- tetragonal MnSnSr2O6 (space group P4/mmm, #123): DFT-PBE (remark: not the ground state) largest local spin magnetic moment μ_spin 2.699 μ_B
- monoclinic AgNi5Na7O10 (space group Cm, #8): DFT-r2SCAN largest local spin magnetic moment μ_spin 1.030 μ_B
- Cs4Mn3NiF12 (space group R-3m): DFT-r2SCAN largest local spin magnetic moment μ_spin 4.610 μ_B
- monoclinic K4SbNiO5 (space group Cm, #8): DFT-r2SCAN largest local spin magnetic moment μ_spin 1.750 μ_B
- monoclinic RuNiBa3O6 (space group C2/c, #15): DFT-r2SCAN largest local spin magnetic moment μ_spin 1.590 μ_B
- Sc4V3As3 (space group P63mc): DFT-PBE largest local spin magnetic moment μ_spin 0.000 μ_B
- brownmillerite C4AF: DFT-r2SCAN largest local spin magnetic moment μ_spin 4.000 μ_B
- orthorhombic V2Ni5Ge5 (space group Cmcm, #63): DFT-PBE largest local spin magnetic moment μ_spin 0.000 μ_B
- tetragonal NiNa2O2 (space group I4/mmm, #139): AM05 largest local spin magnetic moment μ_spin 1.316 μ_B, directionally averaged hole effective mass (harmonic mean) 2.471 m_e, G_Hill 8.10 GPa, Hill Young's modulus EH 22.37 GPa, Voigt-Reuss-Hill Poisson ratio ν_VRH 0.382, vL (polycrystal) 4.212 km/s
- hexagonal ReMo2WSe8 (space group P-6m2, #187), (0001) in-plane biaxial strain of +2%: PBE+D3(BJ) largest local spin magnetic moment μ_spin 0.421 μ_B, E_strain 6.669 meV atom⁻¹, direction-averaged in-plane stress σip (positive for tension) 3.004 GPa
- rhombohedral Al3VO6 (space group R3, #146): mBJ largest local spin magnetic moment μ_spin 1.759 μ_B
- orthorhombic Ni4Si2P (space group Pnma, #62): DFT-PBE largest local spin magnetic moment μ_spin 0.000 μ_B
- tetragonal Mn3S2Se (space group I-4m2, #119), ferromagnetically ordered: DFT-PBEsol largest local spin magnetic moment μ_spin 4.189 μ_B
- cubic FeAl3La4O12 (space group Im-3m, #229): DFT-r2SCAN largest local spin magnetic moment μ_spin 0.891 μ_B
- Na8Tl6Co2O9 (space group P-3): PBE+U largest local spin magnetic moment μ_spin 2.610 μ_B
- monoclinic nickel tungsten oxide (NiWO4) (space group P2/c, #13), -3% biaxial strain in (100), no Poisson relaxation: DFT-PBEsol largest local spin magnetic moment μ_spin 1.466 μ_B, direction-averaged in-plane stress σip (positive for tension) -15.06 GPa [observed: NiWO4 (P2/c): ordered moment 2.25 μB (for Ni, by neutron diffraction, on a single crystal)]
- monoclinic VW2YO8 (space group P2/c, #13): DFT-r2SCAN largest local spin magnetic moment μ_spin 2.140 μ_B
- LiRh3Co2O8 (space group R3m): DFT-r2SCAN largest local spin magnetic moment μ_spin 2.650 μ_B
- bracewellite (HCrO2): DFT-PBE largest local spin magnetic moment μ_spin 2.303 μ_B
- EuPt5Sn (space group R-3): PBE+U largest local spin magnetic moment μ_spin 6.670 μ_B
- CoCuIr4O8 (space group F-43m): RPBE largest local spin magnetic moment μ_spin 2.398 μ_B
- Eu6Zn15Al8Si (space group Fm-3m): PBE+U largest local spin magnetic moment μ_spin 6.710 μ_B
- triclinic Cu5V2O6 (space group P1, #1): PBE+U largest local spin magnetic moment μ_spin 1.880 μ_B
- tetragonal Mn2K2RbF7 (space group I4/mmm, #139), +1.5% biaxial strain in (001), no Poisson relaxation: PBE0 (remark: not the ground state) largest local spin magnetic moment μ_spin 4.246 μ_B
- rhombohedral NbNi3Ag2O8 (space group R-3m, #166): DFT-r2SCAN largest local spin magnetic moment μ_spin 1.310 μ_B
- tetragonal cadmium iron oxide (CdFe2O4) (space group I41/amd, #141), (001) in-plane biaxial strain of +2%: DFT-PBEsol largest local spin magnetic moment μ_spin 3.713 μ_B, E_strain 3.060 meV atom⁻¹, direction-averaged in-plane stress σip (positive for tension) 2.272 GPa
- α-MnS (space group Fm-3m): HSEsol (remark: not the ground state) largest local spin magnetic moment μ_spin 4.525 μ_B [observed: ordered moment 5 μB (α, for Mn, 4.2 K)]
- tetragonal Fe8Zn3CoO16 (space group P-4m2, #115): DFT-r2SCAN largest local spin magnetic moment μ_spin 4.140 μ_B
- triclinic MnCuO2 (space group P-1, #2): DFT-HSE06 largest local spin magnetic moment μ_spin 3.748 μ_B [observed: ordered moment 3.05 μB (triclinic, magnetically ordered, powder, for Mn, earlier neutron diffraction)]
- orthorhombic Mn2Sr2O5 (space group Pbam, #55): DFT (LDA) (remark: not the ground state) largest local spin magnetic moment μ_spin 3.431 μ_B [observed: ordered moment 3.44 μB (for Mn, 20 K, neutron powder diffraction)]
- cubic iron monosilicide (FeSi) (space group F-43m, #216): DFT-HSE06 largest local spin magnetic moment μ_spin 2.705 μ_B
- orthorhombic GaCoMgO4 (space group Imma, #74): DFT-r2SCAN largest local spin magnetic moment μ_spin 0.000 μ_B